Calculated properties

* Se [R-3m, rhombohedral], at 4 GPa: HSE06+D3(BJ) volume per atom 22 Å³/atom; vs experiment: Se (P21/c) at ambient pressure: volume 28.47 Å³/atom (173 K, diffraction)
* Co2Rh3 [Cmmm, orthorhombic]: BEEF-vdW magnetic moment 1.1 μB per atom
* 1T-PtS2: HSE06+D3 (remark: doubtful: two programs disagree under rVV10) lattice parameter c 5.121 Å; vs experiment: a = 3.54, c = 5.02 Å (CdI2 type (C6))
* CuY4O7 [C2/m, monoclinic]: r²SCAN D(E) averaged from about 0.4 eV below to about 0.4 eV above E_F 0.063 states/eV per atom
* ZnCu2GeTe4 [Fmm2, orthorhombic]: MACE-MPA-0 (machine-learned potential) volume per atom 28 Å³/atom
* Zn2PtGe [P63/mmc, hexagonal]: MACE-MPA-0 (machine-learned potential) (remark: without LO-TO splitting) highest Γ-point phonon frequency 192 cm-1
* WVS3Se [P3m1, trigonal]: HSE06+D3(BJ) formation energy from the elements -1.0 eV atom⁻¹
* ZrTl2Ga [I4/mmm]: HSE formation energy from the elements -0.1 eV atom⁻¹
* Gd2BaSe3 [C2/m, monoclinic], -0.8% equibiaxial strain in (100): MACE-MPA-0 (machine-learned potential) strain energy 1.070 meV per atom, half-trace of the in-plane stress tensor (compression negative) -0.756 GPa
* AgGaBa2O4 [P4/mmm, tetragonal], lattice fixed to that of Ba2ScAgO4: HSE calculated lowest direct bandgap 2.533 eV, arithmetic mean of the Voigt and Reuss shear moduli 31.51 GPa, Hill-averaged Young's modulus 80.75 GPa, elastic stiffness constant C11 94.82 GPa, elastic stiffness constant C12 35.32 GPa, elastic stiffness constant C13 44.30 GPa
* Cu2BaSi [Pmmn, orthorhombic], lattice fixed to that of BaNi2Si: r²SCAN D(E) averaged from about 0.2 eV below to about 0.2 eV above E_F 0.332 states/eV per atom
* VZrS3Se [Pm, monoclinic], under uniaxial strain of -0.75% in the [010] direction: vdW-DF magnetic moment 0.2 μB per atom